r2SCAN+D3(BJ)-ATM gives the V_Se^{×} defect (site 5 of 6) in Pt3S2Se6Sn in P3m1, no. 156 (36 atoms per supercell) a mean density of states in a window of roughly ±0.4 eV centred on EF of 0.177 states/eV per atom.
Measurements on O2Ti (rutile, P42/mnm) find an electron affinity of 3.9 eV (approximate). DFT-PBEsol predicts that the (1 0 0) face of O2Ti-II in Pbcn, no. 60 (t_film = 4.5 Å) has an E_vac − E_CBM of 4.78 eV.
DFT-PBEsol gives the Al_Ge defect in Ge3N8Si3 in P-6, no. 174 (substitution level 1/6) (remark: doubtful: the moment doesn't fit the electron count, so bands are partly filled on this k-mesh) a total spin moment per cell of 0.772 Bohr magnetons and a maximum local spin moment of 0.175 Bohr magnetons.
MACE-MPA-0 (machine-learned potential) gives Cu substituting for Co in CoAl6 in I4/mmm (1 in 5) a substitution energy of 0.80 eV.
MACE-MPA-0 (machine-learned potential) predicts that LaSi4Sr in P2/c, no. 13 has an E_form of -0.50 eV/atom.
MACE-MPA-0 (machine-learned potential) predicts that Ba2HfO6Zr in P4/mmm, no. 123 has an E_form of -3.45 eV/atom.
DFT-PBE gives the (11-20) face of Pb3Si5 in R3m, no. 160 (t_film = 6.4 Å) a ⟨dNN⟩ of 2.546 Å, a film thickness (nucleus to nucleus) of 5.247 Å and a minimum nearest-neighbour distance of 2.310 Å.
In the lab, Si2Ti (Fddd) shows a volume of 14.14 Å³/atom (diffraction). PET-MAD-S 1.6 (machine-learned potential) predicts that C54-Si2Ti has an average volume per atom of 13.9 Å³/atom.
Experiment gives Pt2Si (I4/mmm) a work function of 5.17 eV (photoemission in ultrahigh vacuum). DFT-PBE predicts that the (1 0 0) face of tetragonal Pt2Si (t_film = 9.8 Å) has a work function Φ of 5.18 eV.
DFT-r2SCAN gives a neutral Si vacancy (site 1 of 2) in Ge2Si in Pmn21 (24-atom cell) a mean radial shift ⟨Δr⟩ of the defect's first neighbours (negative if inward) of -0.200 Å and a displacement d_max of the most displaced host atom of 0.355 Å.
SevenNet-l3i5 (machine-learned potential) predicts that Ba2O16Zr7 in R-3, no. 148 has an E_form of -3.28 eV/atom.
PET-OMat-S+D3(BJ) (machine-learned potential) predicts that a neutral Mo vacancy in WMoSe2Te2 in P3m1 (24-atom cell, from the pure elements) has an E_form of 3.58 eV.
PW91 gives a sheet of Ge2PBr (under +2% of biaxial strain in its plane) an ionization potential of 5.53 eV.
In the lab, undoped MgTe (β, wurtzite, P63mc) shows a band gap of 3.49 eV (direct). DFT-PBE gives the V_Mg^{×} defect in wurtzite MgTe in P63mc, no. 186 (36 atoms per supercell) a computed largest gap near EF of 2.143 eV and a computed HOMO-LUMO gap of 0.000 eV.
revPBE gives CdIn in Cmmm, no. 65 a DOS(EF) of 0.426 states/eV per atom.
DFT-PBE gives the (0 1 0) face of IrO4W in Cmmm, no. 65 (t_film = 6.8 Å) a work function Φ of 5.58 eV.